DFT results

ScTaO4 (P-4m2); GGA-PBE (remark: doubtful); electron band mass: 0.68 mₑ
HfNb3N4 (C2/c); r²SCAN; volumetric mass density: 9.816 g/cc; average nearest-neighbor distance ⟨dNN⟩: 2.206 Å; a: 6.014 Å; lattice parameter b: 10.42 Å; lattice constant c: 6.303 Å; β angle of the conventional unit cell: 118.5 °
ordered GaSe0.5S0.5, nanosheet, isotropic in-plane strain of +1%; GGA-PBEsol (remark: without LO-TO splitting); top zone-centre optical mode: 340 1/cm
Pd5CoGeSi2 (Amm2); BLYP; V/N: 15.3 A^3/atom
CsMoF3 (Pm-3m), fixed CsMnF3 cell; SCAN; largest local spin magnetic moment μ_spin: 1.603 μ_B
FeSn2 (Fmmm); GGA-PBEsol; V/N: 18.1 A^3/atom; vs lab value: FeSn2 (I4/mcm): volume 18.92 Å³/atom (295 K, diffraction)
Sr2ZrGeO6 (Fm-3m); r²SCAN; calculated direct band gap: 4.814 eV
ordered Ga0.5Al0.5P (P3m1); GFN1-xTB (tight binding); elastic stiffness c44: 29.25 GPa; ν_VRH: 0.274; Vickers hardness predicted by an empirical model: 5.513 GPa; longitudinal wave velocity of the polycrystalline aggregate: 6.244 km/s; S-wave velocity of the polycrystalline material: 3.487 km/s; elastic Debye temperature θD: 412.9 K